Cs2MnF5 (space group P4/mmm) was studied in HSE06 hybrid DFT, where its maximum site-projected spin moment equals 3.464 μB. CsNa2CeCl6 (space group R3) was studied in optB88-vdW+U, where its maximum site-projected spin moment equals 0.988 μB. AcCuF6 (space group C2/m) (at 7.5 GPa) was studied in r2SCAN+rVV10, where its maximum site-projected spin moment equals 1.241 μB. Within OFR2, Cs2KMoBr6 (space group Fm-3m) is found to have a maximum site-projected spin moment of 2.430 μB. Within rev-vdW-DF2, Ba2OsBiO6 (space group R-3) (ε_[1-100] = +0.75%, uniaxial) (remark: not the ground state) is found to have a maximum site-projected spin moment of 1.989 μB. Rb2MnCl4Br2 (space group I4/mmm) (on the lattice of K2MnCl4Br2) was studied in HSE06 hybrid DFT, where its maximum site-projected spin moment equals 3.312 μB. Fr2MoCuI6 (space group Fm-3m) (1.5 GPa) was studied in BEEF-vdW (remark: not the ground state), where its maximum site-projected spin moment equals 2.511 μB. SrMoF6 (space group P312) was studied in mBJ, where its maximum site-projected spin moment equals 1.727 μB. ScSbNi2O6 (space group R3) was studied in SCAN+rVV10 (remark: not the ground state), where its maximum site-projected spin moment equals 1.678 μB. Experiment gives it an ordered moment of 1.72 μB (for Ni, 4 K, neutron powder diffraction). EuAgTeF (space group P4/nmm) (constrained to the EuAgSeF lattice) was studied in DFT (PBEsol), where its maximum site-projected spin moment equals 6.703 μB. Within MS2, Ca3VO4 (space group Cmmm) (remark: not the ground state) is found to have a maximum site-projected spin moment of 2.565 μB. Within r2SCAN+D3(BJ), orthorhombic copper germanate (+1% (001) biaxial strain, out-of-plane dimension fixed) (remark: not the ground state) is found to have a maximum site-projected spin moment of 0.713 μB, a strain energy per atom of 1.627 meV atom⁻¹ and a half-trace of the in-plane stress tensor (compression negative) of 2.178 GPa. Within SCAN+rVV10, Sr2RuAlO6 (space group Fm-3m) (remark: not the ground state) is found to have a maximum site-projected spin moment of 1.927 μB. monoclinic wolframite-type copper(II) tungstate ((010) in-plane biaxial strain of +1%) was studied in r2SCAN meta-GGA (remark: not the ground state), where its maximum site-projected spin moment equals 0.706 μB and its strain energy per atom equals 1.431 meV atom⁻¹. As measured, unstrained CuWO4 (triclinic cuproscheelite, P-1) has an ordered moment of 0.67 μB (for Cu). Within HSE06 hybrid DFT, Ce2AuZnSi2 (space group P-6m2) is found to have a maximum site-projected spin moment of 1.127 μB. Within PBEsol+U, Cs2MnCl4Br2 (space group I4/mmm) is found to have a maximum site-projected spin moment of 3.518 μB. Within r2SCAN meta-GGA, BeMn3Te4 (space group Cm) is found to have a maximum site-projected spin moment of 4.442 μB. Within r2SCAN meta-GGA, magnetite (ferrosoferric oxide) (remark: doubtful: the run may have ended in a false, metastable or unconverged electronic or spin state) is found to have a maximum site-projected spin moment of 3.962 μB. When it is measured, the ordered moment is 3.6 μB (single crystal, for Fe, 298 K, B (octahedral) site, possibly 1.2% Ti, room temperature uncertain). Within HSE03, Ca4CdCuO6 (space group C2/m) is found to have a maximum site-projected spin moment of 0.616 μB. spinel nickel germanate was studied in optB86b-vdW, where its maximum site-projected spin moment equals 1.551 μB. When Ni2GeO4 (Fd-3m) is measured, the ordered moment is 2.2 μB (spinel, for Ni, neutron diffraction). KGdTe2 (space group R-3m) was studied in DFT-LDA, where its maximum site-projected spin moment equals 6.902 μB. Within r2SCAN meta-GGA, Mg3Mn3Se4Te2 (space group P3m1) ((0001) in-plane biaxial strain of +3%) (remark: not the ground state) is found to have a maximum site-projected spin moment of 4.555 μB, a strain energy per atom of 12.17 meV atom⁻¹ and a half-trace of the in-plane stress tensor (compression negative) of 2.261 GPa. Within PBEsol+SOC, ScVSi (space group P4/nmm) (remark: doubtful: the run may have ended in a false, metastable or unconverged electronic or spin state) is found to have a maximum site-projected spin moment of 0.000 μB. Within PBEsol+U, Ba2ZrMnO6 (space group Fm-3m) (remark: not the ground state) is found to have a maximum site-projected spin moment of 3.026 μB.